When Hf3S2SeTe3 in #146 is calculated with rVV10, the density of states N(E) averaged over approximately EF ± 0.2 eV is 0.183 states/eV per atom, the Hill shear modulus is 20.07 GPa, the isotropic Young's modulus in the Voigt–Reuss–Hill (VRH) scheme is 49.83 GPa, the elastic stiffness c11 is 93.06 GPa, the elastic stiffness c12 is 19.46 GPa and the elastic stiffness c13 is 12.19 GPa. We ran MS2 on In4NAs3 in #38 (with the lattice vectors of In4NP3) and found that its density of states N(E) averaged over approximately EF ± 0.2 eV is 0.135 states/eV per atom. When ScNi4Pb intermetallic in #65 is calculated with hybrid DFT (HSE06), the density of states N(E) averaged over approximately EF ± 0.2 eV is 0.587 states/eV per atom, the Hill shear modulus is 51.22 GPa, the isotropic Young's modulus in the Voigt–Reuss–Hill (VRH) scheme is 137.0 GPa, the isotropic Poisson ratio (VRH) is 0.338, the longitudinal wave velocity of the polycrystalline aggregate is 4.786 km/s and the isotropic aggregate VS is 2.369 km/s. When ScCoRhSi2 (scandium cobalt rhodium silicide) in #119 is calculated with DFT (r2SCAN), the density of states N(E) averaged over approximately EF ± 0.2 eV is 0.421 states/eV per atom. When TiPtCoAl in F-43m is calculated with WC (remark: not the ground state), the density of states N(E) averaged over approximately EF ± 0.2 eV is 0.773 states/eV per atom, the mean carrier speed at the Fermi energy is 2.179 10⁵ m/s, the spin polarization near the Fermi level is -11.85 % and the maximum site-projected spin moment is 1.263 μB. We ran HSE03+SOC on Ti4N3O in #65 and found that its density of states N(E) averaged over approximately EF ± 0.2 eV is 0.314 states/eV per atom. We ran DFT (LDA) on GaSb (gallium antimonide) in #166 and found that its density of states N(E) averaged over approximately EF ± 0.2 eV is 0.045 states/eV per atom and its energy relative to zinc blende is 81.64 meV atom⁻¹. We ran AM05 on TaAl2 intermetallic in #65 and found that its density of states N(E) averaged over approximately EF ± 0.2 eV is 0.457 states/eV per atom. When Al5NAs4 in #44 is calculated with DFT (LDA), the density of states N(E) averaged over approximately EF ± 0.2 eV is 0.016 states/eV per atom. When In2Ga2NSb3 in #156 (+2.4% shear, axes [11-20] and [0001]) is calculated with DFT (LDA), the density of states N(E) averaged over approximately EF ± 0.2 eV is 0.188 states/eV per atom, the E_strained − E_unstrained is 1.049 meV atom⁻¹ and the τ_shear is 0.545 GPa. We ran HISS on Si5C3Ge2 in #119 (under biaxial strain of -0.8% in the (001) plane) and found that its density of states N(E) averaged over approximately EF ± 0.2 eV is 0.083 states/eV per atom and its direction-averaged in-plane stress σip (positive for tension) is -2.272 GPa. We ran DFT (r2SCAN) on Mo in #229 (under biaxial strain of +1.6% in the (111) plane, other dimensions fixed) and found that its density of states N(E) averaged over approximately EF ± 0.2 eV is 0.577 states/eV per atom, its mean carrier speed at the Fermi energy is 8.148 10⁵ m/s, its orientationally averaged unscreened plasma frequency is 8.331 eV, its in-plane Drude plasma frequency is 8.327 eV, its Drude plasma energy ħω_p along the c axis is 8.338 eV and its (ρλ)_avg over directions is 6.520 10⁻¹⁶ Ω m². When Mo (Im-3m) is measured, the product of resistivity and mean free path is 7.7 10⁻¹⁶ Ω m² (film, 295 K, by Fuchs' model, Fuchs-Sondheimer fit of resistivity against thickness). When unstrained Mo (Im-3m) is measured, the plasma energy is 7.2 eV (295 K, Drude fit), the plasma energy is 7.46 eV (by Drude fit to optical constants) and the plasma energy is 7.5 eV.